## tialite (aluminum titanate), -2% strain applied along the [001] axis
HISS results
computed min. direct gap: 5.751 eV

## tetragonal TiSiC$_{2}$ (space group P$\bar{4}$m2), +0.8% strain applied along the [100] axis
DFT (LDA) results
computed min. direct gap: 0.322 eV

## tetragonal SrAgSeCl (space group P4/nmm)
SCAN0 results
computed min. direct gap: 3.010 eV

## tetragonal Cu$_{2}$AlBSe$_{4}$ (space group I$\bar{4}$), -3% strain applied along the [001] axis
evGW0@PBEsol results
computed min. direct gap: 2.276 eV

## full-Heusler TiRu$_{2}$Ge
OFR2 results
remark: doubtful: the gap is so narrow that the bands may be crossed or inverted
computed min. direct gap: 0.301 eV

## cubic K$_{2}$NbSbO$_{6}$ (space group Fm$\bar{3}$m)
vdW-DF2 results
computed min. direct gap: 2.240 eV

## trigonal CsRbZn$_{2}$P$_{2}$ (space group P$\bar{3}$m1)
DFT (LDA) results
computed min. direct gap: 0.493 eV

## rhombohedral TiGe$_{3}$C$_{4}$ (space group R3m), cell parameters taken from TiSi$_{3}$C$_{4}$
DFT-HSE06 results
computed min. direct gap: 2.549 eV

## orthorhombic MgPbTi$_{2}$O$_{6}$ (space group Pmm2)
DFT-HSE06 results
computed min. direct gap: 4.497 eV

## trigonal InAl$_{3}$P$_{3}$As (space group P3m1)
HISS results
computed min. direct gap: 2.762 eV

## orthorhombic yttrium oxyorthogermanate (Y$_{2}$GeO$_{5}$) (space group Cmc2$_{1}$)
SCAN0 results
computed min. direct gap: 4.923 eV

## rhombohedral BaV$_{2}$As$_{2}$O$_{11}$ (space group R$\bar{3}$m)
DFT-HSE06 results
computed min. direct gap: 1.719 eV

## orthorhombic In$_{3}$GaP$_{3}$As (space group Amm2)
DD-r2SCANH results
computed min. direct gap: 1.315 eV

## tetragonal Sr$_{2}$ZnSe$_{2}$F$_{2}$ (space group P$\bar{4}$m2)
DFT-HSE06 results
computed min. direct gap: 3.095 eV

## hexagonal cesium cadmium chloride (CsCdCl$_{3}$) (space group P6$_{3}$/mmc)
r2SCAN+SOC results
computed min. direct gap: 4.374 eV
measured: CsCdCl3 (hexagonal perovskite, P63/mmc): optical gap = 5.13 eV (nanostructure, diffuse reflectance UV-vis)

## trigonal Mg$_{3}$Zn$_{3}$S$_{4}$Se$_{2}$ (space group P3m1)
HSEsol results
computed min. direct gap: 2.743 eV

## orthorhombic ScGaAlN$_{3}$ (space group Imm2), 5 GPa
DD-r2SCANH results
computed min. direct gap: 3.657 eV

## orthorhombic CaGa$_{2}$S$_{2}$Se$_{2}$ (space group Cccm)
DFT-HSE06 results
computed min. direct gap: 3.308 eV

## rhombohedral Ba$_{2}$PtSe (space group R$\bar{3}$m)
DFT-PBEsol results
computed min. direct gap: 1.390 eV

## 4H-ZnS (space group P63mc), +1.6% uniaxial strain along [0001], other dimensions held
DFT-HSE06 results
computed min. direct gap: 3.319 eV
measured: unstrained ZnS (4H, P63mc): band gap = 3.85 eV

## MgHfO3 (space group R3c)
DFT-HSE06 results
computed min. direct gap: 6.943 eV

## orthorhombic Be$_{2}$SbN$_{3}$ (space group Cmc2$_{1}$)
GW (G0W0@r2SCAN) results
computed min. direct gap: 3.397 eV

## tetragonal Sr$_{2}$OTe (space group P4/nmm), cell parameters taken from Ba$_{2}$OTe
GW (G0W0@HSE06) results
computed min. direct gap: 3.596 eV

## rhombohedral Li$_{7}$TaO$_{6}$ (space group R3), (0001)-plane biaxial strain: +2.4%, cell clamped out of plane
HISS results
computed min. direct gap: 7.074 eV